Calculated properties

At the DFT-PBEsol level, Pt<sub>3</sub>TiSc<sub>2</sub> (Immm) shows a volume of 17.2 Å³/atom. At the DFT-r2SCAN level, InLi<sub>3</sub> (Fm-3m) shows a volume of 18.4 Å³/atom. According to DFT-r2SCAN, WNbNa<sub>2</sub>O<sub>5</sub>N (Pc) has a volume of 11.8 Å³/atom. At the DFT-r2SCAN level, RbNaBr2 (R-3m) shows a volume of 33.3 Å³/atom. According to DFT-r2SCAN, TcNbTi<sub>4</sub> (C2/m) has a volume of 16.6 Å³/atom. At the r2SCAN+rVV10 level, BeLi<sub>2</sub>F<sub>4</sub> (Fd-3m) shows a volume of 8.1 Å³/atom. Experimentally, BeLi2F4 (R-3) has a volume of 10.82 Å³/atom (diffraction). According to r2SCAN+rVV10, Cs<sub>2</sub>SiTe<sub>3</sub> (C2/m) has a volume of 43.6 Å³/atom. At the DFT-r2SCAN level, SnCo<sub>3</sub>MnTi (P3m1) shows a volume of 13.2 Å³/atom. According to DFT-r2SCAN, KF (Cmcm) has a volume of 17.4 Å³/atom. In the lab, KF (Fm-3m) shows a volume of 19.11 Å³/atom (diffraction). At the DFT-r2SCAN level, Pt<sub>3</sub>Pa (P6<sub>3</sub>/mmc) shows a volume of 18.0 Å³/atom. According to DFT-r2SCAN, La<sub>2</sub>O<sub>2</sub>Te (P-3m1) has a volume of 22.6 Å³/atom. When La2O2Te (I4/mmm) is measured, the volume is 22.13 Å³/atom (diffraction). At the r2SCAN+rVV10 level, BiNaRb<sub>2</sub>Br<sub>6</sub> (Fm-3m) shows a volume of 35.8 Å³/atom. At the DFT-r2SCAN level, L21 InAg<sub>2</sub>Pr shows a volume of 22.6 Å³/atom. Experimentally, InAg2Pr (Fm-3m) has a volume of 22.13 Å³/atom (diffraction). At the DFT-r2SCAN level, Li2ZrS3 (Immm) shows a volume of 17.8 Å³/atom. At the r2SCAN+rVV10 level, Sn<sub>2</sub>KSbTe (R3m) shows a volume of 33.6 Å³/atom. According to HSE06+D3, LaHgI5 (Cm) has a volume of 39.1 Å³/atom. According to r2SCAN+rVV10, La4CuTe8 (Pm) has a volume of 32.5 Å³/atom. According to DFT-r2SCAN, ZnGeS2 (Pnma) has a volume of 21.8 Å³/atom. According to DFT-r2SCAN, RhMgCaH<sub>6</sub> (F-43m) has a volume of 9.1 Å³/atom. According to DFT-r2SCAN, BeGeO<sub>3</sub> (C2/m) has a volume of 8.5 Å³/atom. At the r2SCAN+rVV10 level, Pr2BiN (P4/nmm) shows a volume of 26.6 Å³/atom. According to r2SCAN+rVV10, K3AgSe2 (R-3c) has a volume of 34.3 Å³/atom. At the r2SCAN+rVV10 level, SnTl<sub>4</sub>S<sub>3</sub> (P4/ncc) shows a volume of 27.1 Å³/atom. Measurements on SnTl4S3 (P4/ncc) find a volume of 27.26 Å³/atom (diffraction). At the rev-vdW-DF2 level, BaTe<sub>2</sub> (I4/mcm) shows a volume of 38.3 Å³/atom. According to r2SCAN+rVV10, TiTl<sub>2</sub>F<sub>6</sub> (Fm-3m) has a volume of 16.8 Å³/atom. According to DFT-r2SCAN, PtSiS (Pbca) has a volume of 16.6 Å³/atom. At the DFT-r2SCAN level, BaGa4 (I4/mmm) shows a volume of 22.4 Å³/atom. As measured, it has a volume of 22.48 Å³/atom (diffraction). According to DFT-r2SCAN, PdLi<sub>3</sub>H<sub>3</sub> (P4/mmm) has a volume of 9.4 Å³/atom. At the r2SCAN+rVV10 level, BeLiKF<sub>4</sub> (P6<sub>3</sub>) shows a volume of 13.1 Å³/atom. At the DFT-r2SCAN level, Cu2Th5As2O8 (I4/mmm) shows a volume of 15.6 Å³/atom. According to r2SCAN+rVV10, Hg5O (R-3m) has a volume of 21.7 Å³/atom. At the DFT-r2SCAN level, SrAgAs (P63/mmc) shows a volume of 24.9 Å³/atom. As measured, it has a volume of 24.55 Å³/atom (diffraction).